{"formula": "AgCuGeSe3", "sg": "Cm", "case": "(010) surface, 6.2 Å film", "xc": "PBE+D3", "electron affinity [eV]": 4.4}
{"formula": "zinc-blende CdS", "xc": "PBEsol+D3(BJ)", "longitudinal speed of sound in a polycrystal [km/s]": 4.314, "transverse speed of sound in a polycrystal [km/s]": 1.755, "elastic Debye temperature [K]": 205.8, "observed": "CdS (wurtzite, P63mc): longitudinal speed of sound = 4.24 km/s, transverse speed of sound = 1.84 km/s, Debye temperature = 215 K (calorimetric, low-temperature limit)"}
{"formula": "TiAl", "sg": "P-3m1", "case": "(10-10) surface, 10.2 Å film", "xc": "DFT (PBE)", "work function [eV]": 4.0}
{"formula": "CoNiSi4", "sg": "C2/m", "case": "(110) surface, 10.8 Å film", "xc": "DFT (PBEsol)", "surface energy [J/m²]": 2.1}
{"formula": "ZnTe(10-10) surface", "sg": "P63mc", "case": "5.0 Å film", "xc": "SevenNet-l3i5+D3(BJ) (machine-learned potential)", "surface energy [J/m²]": 0.6, "observed": "ZnTe (F-43m): surface energy = 0.56 J/m² ((110) face, fracture energy, fracture experiments)"}
{"formula": "AlBP2(100) surface", "sg": "C2/m", "case": "11.7 Å film", "xc": "DFT (PBEsol)", "theoretical band gap [eV]": 0.0}
{"formula": "rock-salt NbC", "sg": "Fm-3m", "xc": "DFT (PBEsol)", "lattice constant a [Å]": 4.448, "observed": "a = 4.461 Å (γ, fcc (rock-salt))"}
{"formula": "Co6MgSi6", "sg": "P6/mmm", "xc": "DFT (PBEsol)", "theoretical band gap [eV]": 0.0}
{"formula": "HfTaC2", "sg": "R-3m", "xc": "DFT-LDA", "lattice constant a [Å]": 3.174, "lattice constant c [Å]": 15.61, "density [g/cm³]": 14.03, "mean distance to the nearest neighbour [Å]": 2.234, "shortest distance between two atoms [Å]": 2.221, "observed": "Ta0.5Hf0.5C (alloy, rock salt, Fm-3m): density = 13.6 g/cm³ (X-ray diffraction)"}
{"formula": "ordered Si0.5Sn0.25Ge0.25(110) surface", "sg": "P4/mmm", "case": "13.6 Å film", "xc": "PET-OMAD-S (machine-learned potential)", "surface energy [J/m²]": 0.4}
{"formula": "PdCo(11-20) surface", "sg": "P-6m2", "case": "7.9 Å film", "xc": "DFT (PBE)", "work function [eV]": 4.4}
{"formula": "ThCr2Si2-type BaCo2As2", "sg": "I4/mmm", "case": "(101) surface, 11.4 Å film", "xc": "DFT (PBE)", "net magnetic moment [μB per atom]": 0.0}
{"formula": "BAs", "case": "silicon-on-boron substitution (SiB) in a sheet, 1 in 16", "xc": "HSEsol", "remark": "doubtful: the step to a band edge, which was taken from another method's bands, may not hold here", "electron affinity [eV]": 4.4}
{"formula": "In6Ga6As2PSb9", "sg": "P1", "xc": "DFT-LDA", "remark": "doubtful: it includes the strain energy of another functional's geometry", "energy of mixing from In2Ga2AsSb3 and In2Ga2PSb3 in the Cm structure [meV/atom]": 0.076}
{"formula": "RuRhAl2", "sg": "P4/mmm", "case": "neutral Rh vacancy, 32-atom cell", "xc": "DFT (PBEsol)", "mean outward shift of the defect site's first shell of neighbours [Å]": -0.033, "largest shift of a host atom [Å]": 0.034}
{"formula": "Al3Mg", "sg": "Cmmm", "case": "lead-on-aluminum substitution (PbAl) (next to 8 Al and 4 Mg), 1 in 24", "xc": "r2SCAN meta-GGA", "density of states within about 0.4 eV of the Fermi level [states/eV per atom]": 0.331}
{"formula": "CdTeMoO6", "sg": "P-421m", "case": "isolated sheet, 2 layers", "xc": "DFT-LDA", "electron affinity [eV]": 5.4}
{"formula": "ordered InP0.5Sb0.5(11-20) surface", "sg": "P3m1", "case": "6.6 Å film", "xc": "DFT (PBE)", "electron affinity [eV]": 4.2}
{"formula": "NbHf2N3(001) surface", "sg": "Cmcm", "case": "6.7 Å film", "xc": "r2SCAN+rVV10", "theoretical band gap [eV]": 0.0}
{"formula": "W2Ta", "sg": "Fmmm", "case": "niobium-on-tungsten substitution (NbW), under -1.2% of biaxial strain in the (001) plane ({110} on the underlying cubic axes), 4.17% Nb", "xc": "r2SCAN meta-GGA", "density of states within about 0.4 eV of the Fermi level [states/eV per atom]": 0.497}
{"formula": "tetragonal SiS2", "xc": "PBEsol+D3", "remark": "doubtful: it relaxed to a cell whose proportions differ from the given one's by over 8%", "bulk modulus [GPa]": 35}
{"formula": "CrNb4N5", "sg": "I4/mmm", "xc": "SevenNet-0 (machine-learned potential)", "remark": "not the ground state", "volume [Å³ per atom]": 11}
{"formula": "GaBAl2As2Sb2", "sg": "Cm", "xc": "r2SCAN meta-GGA", "volume [Å³ per atom]": 23}
{"formula": "In3NPSb", "sg": "P3m1", "xc": "PET-OMAD-S (machine-learned potential)", "shear modulus (Hill average) [GPa]": 19.34, "Young's modulus (Hill average) [GPa]": 52.61, "elastic constant C11 [GPa]": 85.40, "elastic constant C12 [GPa]": 51.73, "elastic constant C13 [GPa]": 42.61, "elastic constant C33 [GPa]": 123.0}
{"formula": "zinc-blende AlSb(110) surface", "case": "8.8 Å film", "xc": "DFT (PBEsol)", "electron affinity [eV]": 4.2, "observed": "electron affinity = 3.65 eV (single crystal, (110) face, photoelectric threshold minus gap)"}
{"formula": "Ru(111) surface", "sg": "Fm-3m", "case": "8.8 Å film", "xc": "EAM (force field)", "surface energy [J/m²]": 2.7}
{"formula": "alpha-AgF2", "case": "isolated sheet, 1 layer", "xc": "PBE+rVV10L", "work function [eV]": 7.2}
{"formula": "β-AlGaO3(100) surface", "case": "17.7 Å film", "xc": "HSE06@PBE", "theoretical band gap [eV]": 5.0, "observed": "AlGaO3 (alloy, R-3c): band gap = 6.45 eV (film, XPS energy-loss onset)"}
{"formula": "GaSe", "sg": "P-6m2", "case": "isolated sheet, 3 layers", "xc": "PBE+D3(BJ)", "cleavage energy [J/m²]": 0.3}
{"formula": "AlCuLi2As2", "sg": "R3m", "xc": "PW91", "remark": "doubtful: it includes the strain energy of another functional's geometry", "formation energy [eV per atom]": -0.5}
{"formula": "AlGa2As3(010) surface", "sg": "Imm2", "case": "12.2 Å film", "xc": "PBE0@PBE", "theoretical band gap [eV]": 2.3}
{"formula": "BaPbSO6", "sg": "F-43m", "xc": "optB86b-vdW", "theoretical band gap [eV]": 0.0}